Calculated properties

formula & space group & case & method & remark & result & experimental value \\
\hline
CaMgAsBr & Pmm2, orthorhombic & - & HSE06 & - & computed band gap 1.83 eV & - \\
ordered In$_{0.5}$Al$_{0.5}$N & P3m1, trigonal & - & PET-MAD-S 1.6 (machine-learned potential) & - & volume 12.9 Å³ per atom & - \\
rocksalt ScN & Fm$\bar{3}$m, cubic & (001)-plane biaxial strain: +4.5% & PBEsol & without LO-TO splitting & top optical phonon 380 cm⁻¹ & ScN (Fm-3m): highest zone-centre phonon = 340.7 cm⁻¹ (film, spectroscopic ellipsometry) \\
TaMoSe$_{4}$ & Pm, monoclinic & - & rev-vdW-DF2 & - & energy of formation -0.74 eV per atom & - \\
Sn3CdO4 & P4mm & - & PBE+rVV10L & doubtful: it includes the strain energy of another functional's geometry & energy of formation -1.20 eV per atom & - \\
cubic SrTiO$_{3}$ & Pm$\bar{3}$m, cubic & under uniaxial strain of +1% in the [111] direction & SCAN & doubtful: it includes the strain energy of another functional's geometry & energy relative to the unstrained cell -2.102 meV/atom & - \\
SnCSi$_{2}$O$_{8}$ & C2, monoclinic & under 6 GPa pressure & PBE0@PBE & - & computed band gap 5.63 eV & - \\
CrNbC$_{2}$ & P$\bar{6}$m2, hexagonal & - & MACE-MPA-0 (machine-learned potential) & - & energy of formation 0.00 eV per atom & - \\
Li$_{2}$Si$_{2}$O$_{5}$ & Ccc2, orthorhombic & - & PBEsol & - & longest distance from Si to its first shell of neighbours 1.666 Å & - \\
ordered ZnS$_{0.5}$Se$_{0.5}$ & P$\bar{4}$m2, tetragonal & - & PBEsol & - & static permittivity 9.7 & - \\
InAlPAs & P3m1 & -2.4% biaxial strain in the (0001) plane, other dimensions held & PET-OMAD-S (machine-learned potential) & - & lowest optical phonon at the zone centre (negative if imaginary) 56.26 cm⁻¹ & - \\
Bi$_{2}$O$_{3}$ & Fdd2, orthorhombic & - & PBE0@PBE & - & computed band gap 3.27 eV & Bi2O3 (α, monoclinic, P21/c): band gap = 2.8 eV \\
TaVO5 & P2/m & - & PBE & - & mean distance from the V site to its 6 nearest neighbours 1.976 Å & - \\
hexagonal Gd$_{2}$O$_{3}$ & P$\bar{3}$m1, trigonal & (0001)-plane biaxial strain: +2% & PBEsol & - & volume 14.1 Å³ per atom & unstrained Gd2O3 (Ia-3): volume = 15.70 Å³/atom (diffraction) \\
In & Im-3m & - & LAK & - & density of states within about 0.2 eV of the Fermi level 0.495 states/eV per atom; mean Fermi velocity 14.28 10⁵ m/s & - \\
CaAl2HfO6 & P4/mmm & at 6 GPa & PBE & - & mean electron mass 0.57 electron masses & - \\
ordered Cd$_{0.5}$Zn$_{0.5}$Se & Pmc2$_{1}$, orthorhombic & - & Stillinger-Weber (force field) & - & bulk modulus 59 GPa & - \\
Sr2CaO3 & P-3m1 & - & revPBE+D3 & - & elastic Debye temperature 486.1 K & - \\
MgCdTi$_{4}$O$_{8}$ & F$\bar{4}$3m, cubic & - & PBE & - & computed band gap 0.00 eV & - \\
HgLaTe$_{2}$ & R$\bar{3}$m, rhombohedral & - & SevenNet-0 (machine-learned potential) & - & volume 38.3 Å³ per atom & - \\
ordered Si$_{0.5}$Ge$_{0.5}$ & Cm, monoclinic & - & PBE & - & energy of formation 0.02 eV per atom & - \\
In$_{3}$Li$_{5}$O$_{4}$ & C2/m, monoclinic & - & SevenNet-0 (machine-learned potential) & without LO-TO splitting & top optical phonon 659 cm⁻¹ & - \\
TiTaSiGe & Pmm2, orthorhombic & under uniaxial strain of -2% in the [010] direction & PET-OMat-S (machine-learned potential) & - & volume 16.1 Å³ per atom & - \\
Mn$_{3}$Co$_{3}$Pt$_{2}$ & P4mm, tetragonal & (001)-plane biaxial strain: +1% & rVV10 & not the ground state & computed band gap 0.00 eV & - \\